Simulation summary

- zinc-blende ZnTe, pressurized to 2 GPa: DD-r2SCANH calculated energy band gap 2.70 eV [lab value: ZnTe (zincblende, F-43m) at ambient pressure: band gap 2.3 eV]
- ZrNbCSi (#164): PBEsol minimum optical phonon frequency ω_min at the Γ point (imaginary modes negative) 96.00 cm^-1, ρ_ab (phonon-limited, 300 K) 21.78 μΩ cm, ρ_ph(300 K) along c 31.54 μΩ cm, λ_e-ph 0.399, electron mean free path at room temperature 7.050 nm
- Mn3Pt2 (#123): AM05 (remark: not the ground state; doubtful) density of states within about 0.2 eV of the Fermi energy 0.820 states/eV per atom, spin polarisation near the Fermi level 11.77 %, maximum atom-resolved spin moment 3.630 μB
- zinc-blende CdSe (F-43m), -2.4% uniaxial strain along [111]: Stillinger-Weber (force field) atomic volume 27.3 Å³/atom [lab value: unstrained CdSe (P63mc): volume 28.05 Å³/atom (diffraction)]
- ordered TiSi0.75Ge0.25Te (#121): PBEsol longitudinal acoustic velocity (polycrystalline average) 4.947 km s⁻¹, transverse acoustic velocity v_T in polycrystalline form 3.031 km s⁻¹, elastic-constant Debye temperature T_D 376.2 K
- Hf4Ru (I4/m), at 6 GPa: PBEsol minimum optical phonon frequency ω_min at the Γ point (imaginary modes negative) 70.12 cm^-1
- SiAsN (#198): TASK electron effective mass m* 0.29 m₀
- Ga2AlP2As (I-4m2), -2.25% biaxial strain in the (001) plane: r2SCAN-L E_strain 11.06 meV atom⁻¹, average in-plane normal stress (+ tensile, − compressive) -3.083 GPa
- Ta2Pd (#69): PBEsol transverse acoustic velocity v_T in polycrystalline form 2.062 km s⁻¹, elastic-constant Debye temperature T_D 271.9 K
- Cu2InGaSe4 (I-4), +2% uniaxial strain along [110]: PBEsol E_strain 1.985 meV atom⁻¹, tension-positive uniaxial stress 1.409 GPa
- V3Cr2W7 (#71): HSE12s atomic volume 14.2 Å³/atom
- SiGe5 (#44): LDA (remark: without LO-TO splitting) highest Γ-point phonon frequency 396 cm^-1
- ordered Cd0.5Zn0.5In2O4 (#160), (0001) plane strained biaxially by +1.6%: PBEsol (remark: without LO-TO splitting) highest Γ-point phonon frequency 596 cm^-1
- chalcopyrite CuBSe2 (#122): HSE06 atomic volume 17.0 Å³/atom
- Rb2PbI4 (#12): HSE06 formation energy -1.32 eV per atom
- NbAl5 (#167): PBEsol density of states within about 0.4 eV of the Fermi energy 0.321 states/eV per atom, isotropic shear modulus μ (Hill approximation) 87.04 GPa, E_Hill 207.3 GPa, C11 201.9 GPa, C12 51.84 GPa, C13 59.35 GPa
- W2IrCo (I4/mmm): TPSS density of states within about 0.2 eV of the Fermi energy 0.487 states/eV per atom, average v_F 6.476 10⁵ m/s
- HfZr3N (#221): r2SCAN crystal density 8.216 g/cm³, mean NN distance 2.464 Å, lattice parameter a 4.550 Å, ⟨d⟩ from the N site to its 6 NNs 2.275 Å
- RbScGeBr2Cl4 (#5): r2SCAN atomic volume 32.9 Å³/atom
- ZnSe2C2O6F6 (#148): rVV10 electron effective mass m* 0.92 m₀
- MgLu2GeO6 (#146), +2.4% (0001) biaxial strain, out-of-plane dimension fixed: r2SCAN E_strain 17.37 meV atom⁻¹, average in-plane normal stress (+ tensile, − compressive) 9.945 GPa
- ordered In0.75Al0.25P0.5As0.5 (#35): r2SCAN formation energy -0.45 eV per atom
- ordered Mg0.5Cd0.25Zn0.25S (#111): DSH calculated energy band gap 4.20 eV
- ordered Al0.5In0.5GaS2Se (#1), +2.4% [010] uniaxial strain, lateral dimensions fixed: PBEsol (remark: without LO-TO splitting) highest Γ-point phonon frequency 421 cm^-1